r2SCAN+rVV10 gives MoCsO2F3 (Imm2, orthorhombic) a calculated smallest valence-to-conduction band separation at the same k-point of 3.43 eV. HSE06 hybrid DFT gives Ga2CoSr2O7 (P-421m, tetragonal) a calculated smallest valence-to-conduction band separation at the same k-point of 2.72 eV and a density of 4.57 g/cc. GGA-PBE predicts that BaKSb (Pnma, orthorhombic) has a calculated smallest valence-to-conduction band separation at the same k-point of 1.20 eV. GGA-PBE gives RhKO2 (R-3m, rhombohedral) a calculated smallest valence-to-conduction band separation at the same k-point of 1.59 eV. HSE06 hybrid DFT gives YAuTe2 (C2/m) a calculated smallest valence-to-conduction band separation at the same k-point of 2.04 eV. HSE06 hybrid DFT gives CsScS2 (I-42d) a calculated smallest valence-to-conduction band separation at the same k-point of 3.95 eV, a density of 2.95 g/cc and an energy relative to competing phases of 84 meV/atom. r2SCAN+U+rVV10 gives TiMnBr5 (Cm, monoclinic) a calculated smallest valence-to-conduction band separation at the same k-point of 1.85 eV. GGA-PBE predicts that RbBe2Cl5 (P31m) has a calculated smallest valence-to-conduction band separation at the same k-point of 5.48 eV. HSE06 hybrid DFT predicts that RbBaAlF6 (P3m1) has a calculated smallest valence-to-conduction band separation at the same k-point of 9.86 eV, a density of 4.64 g/cc and an energy relative to competing phases of 12 meV/atom. r2SCAN+U predicts that V5Li3O8 (P2, monoclinic) has a calculated smallest valence-to-conduction band separation at the same k-point of 0.54 eV. r2SCAN meta-GGA gives TaBiO4 (C2/c, monoclinic) a calculated smallest valence-to-conduction band separation at the same k-point of 3.62 eV. Experiment gives TaBiO4 (P-1) a band gap of 2.77 eV (powder, UV-visible diffuse reflectance). HSE06 hybrid DFT gives K3La3Te2S4 (R-3m) a calculated smallest valence-to-conduction band separation at the same k-point of 2.35 eV.